Calculated properties

Q: What does MACE-MPA-0 (machine-learned potential) give for BaSnCuSe3 (P21/m)?
A: The lowest optical-branch frequency at the BZ center (negative for an imaginary mode) is 36.84 cm^-1.

Task: estimate the DFT (PBEsol) result for Na2CoNiO4 (C2/m) (+3.6% shear strain between [100] and [010]).
Answer: average nearest-neighbour interatomic distance 2.000 angstrom, shortest Co–neighbor distance in the first coordination shell 1.910 angstrom and longest Co bond length in the first coordination shell 1.917 angstrom

Q: What does EAM (force field) give for delta-TaNi3 (-1% uniaxial strain along [100])?
A: The elastic strain energy is 0.856 meV per atom and the uniaxial stress (+ tensile, − compressive) is -2.260 GPa.

Q: What does mBJ give for Cu2TiSe2Te (Imm2) (+1.5% biaxial strain in the (001) plane)?
A: The direction-averaged hole mass m_h (harmonic mean) is 0.782 m₀.

In experiments on Pb3As2O8 (phase not stated), the density is 7.8 g/cm³.
Q: What does r2SCAN+rVV10 give for Pb3As2O8 (C2/m)?
A: The ρ is 7.820 g/cm^3, the average nearest-neighbour interatomic distance is 1.872 angstrom, the cell length a is 9.515 angstrom, the b is 5.940 angstrom, the unit-cell edge length c is 7.564 angstrom and the lattice parameter β (conventional cell) is 116.7 °.

Q: What does MACE-MPA-0 (machine-learned potential) give for WPt7 (Fm-3m)?
A: The bulk elastic modulus is 275 GPa.

Q: What does PET-OMAD-S (machine-learned potential) give for Sr2ZnAg4Ga3 (P-4m2)?
A: The Hill shear modulus is 18.71 GPa, the Hill-averaged Young's modulus is 50.94 GPa, the stiffness matrix element C11 is 86.76 GPa, the stiffness matrix element C12 is 34.95 GPa, the stiffness matrix element C13 is 57.09 GPa and the stiffness matrix element C33 is 85.22 GPa.

Task: estimate the HISS result for Cs2NiBr5 (P4/mmm).
Answer: max. Γ phonon freq. (computed cell) 278.9 cm^-1 and highest spin magnetic moment among all atomic sites 1.272 μB

Task: estimate the r2SCAN+rVV10 result for ReSn3S2Se6 (P3m1).
Answer: mean atomic volume 24 Å3/atom

Q: What does PET-OMAD-S (machine-learned potential) give for BaPtSi3 (I4mm) (-1.5% biaxial strain in the (001) plane)?
A: The lowest optical-branch frequency at the BZ center (negative for an imaginary mode) is 116.1 cm^-1.

Task: estimate the PBEsol+SOC result for CaLaSe2 (P4/mmm) (+1.5% biaxial strain in the (001) plane).
Answer: theoretical energy band gap 0.0 eV

Task: estimate the DFT (PBEsol) result for Sr4AuIn3 (Pmm2) (remark: doubtful: it relaxed to a cell whose proportions differ from the given one's by over 8%).
Answer: mean atomic volume 33 Å3/atom

Q: What does TASK give for LaNiCu2 (R3m)?
A: The DOS within ~0.2 eV of E_F is 0.436 states/eV per atom and the Fermi-surface average of v_F is 4.244 10⁵ m/s.

Task: estimate the r2SCAN meta-GGA result for MgAg2HfSe4 (I-4).
Answer: direction-averaged hole mass m_h (harmonic mean) 1.169 m₀, Hill shear modulus 10.61 GPa, Hill-averaged Young's modulus 29.70 GPa, stiffness matrix element C11 59.77 GPa and stiffness matrix element C12 43.60 GPa

Q: What does PET-MAD-S 1.6 (machine-learned potential) give for WCu2Al8 (C2/m)?
A: The bulk elastic modulus is 111 GPa.

In the lab, YTiGe (I4/mmm) shows a volume of 20.85 Å³/atom (diffraction).
Task: estimate the PET-OMat-S (machine-learned potential) result for YTiGe (I4/mmm).
Answer: mean atomic volume 21 Å3/atom